CuAu-ordered GaP0.5As0.5 (P-4m2, #115) by DFT-PBEsol → directional harmonic mean hole mass ⟨1/mh*⟩⁻¹ 0.144 m0
PdPtGeSi (Pm, #6), 1/1 superlattice by PET-OMAD-S (machine-learned potential) → arithmetic mean of the Voigt and Reuss shear moduli 57.60 GPa, VRH-averaged elastic modulus E 154.1 GPa, highest Gamma-point phonon wavenumber of the calculated cell 378.1 cm⁻¹
tungsten sulfoselenide (WSeS) (P-3m1, #164), 2/2 superlattice by GFN1-xTB (tight binding) → me* 0.68 m0
SnS2, sheet, two layers, turned 180°, S over a deeper S by DFT-HSE06 → calculated electronic band gap 2.25 eV
HfZrTi2Ge4 (Pmm2, #25), 1/1 superlattice by WC → DOS near EF (about ±0.4 eV) 0.539 states/eV per atom
ordered GaSe0.5S0.5, 2D slab, bilayer, parallel stacking, S over Se by DFT (LDA) (remark: doubtful) → valence band maximum below the vacuum level 5.52 eV
Nb3In (Pm-3n) by SevenNet-l3i5 (machine-learned potential) → formation energy from the elements 0.01 eV atom⁻¹
MnPtTeSe (Pmma, #51), 1/1 superlattice by PET-OMat-S (machine-learned potential) (remark: not the ground state; doubtful: it relaxed to a cell whose proportions differ from the given one's by over 8%) → formation energy from the elements -0.21 eV atom⁻¹
Ag3Au3InSn (P3m1, #156), 2/2 superlattice by DFT-PBEsol → formation energy from the elements -0.09 eV atom⁻¹
InGaAl2N4 (P3m1, #156), 2/2 superlattice by DFT (LDA) → calculated electronic band gap 0.98 eV
MoSeTe, sheet, two layers, turned 180°, Se over Te by DFT-HSE06 → calculated direct gap Eg,dir 1.305 eV
RuOs (P-6m2), 1 + 1 superlattice by PW91 → calculated electronic band gap 0.00 eV
bcc iron by DFT-PBEsol → volume 10.8 Å3/atom [measured: volume = 11.78 Å³/atom (diffraction)]
InSbSeTe2, 2D slab, 180°-twisted bilayer, Te-on-Se stacking by HSE06@PBE (remark: doubtful) → electron affinity χ 4.96 eV
TaMoSe2S2 (P3m1, #156), 4/4 superlattice by rev-vdW-DF2 → mass per unit volume 6.924 g/cm³, mean NN distance 2.506 Å, a 3.308 Å, unit cell dimension c 25.25 Å, average distance from Se to its 3 nearest neighbors 2.553 Å, average distance from S to its 3 nearest neighbors 2.459 Å
lead bromide (PbBr2) (P4_2/mnm, #136) by GLLB-SC → directional harmonic mean hole mass ⟨1/mh*⟩⁻¹ 1.183 m0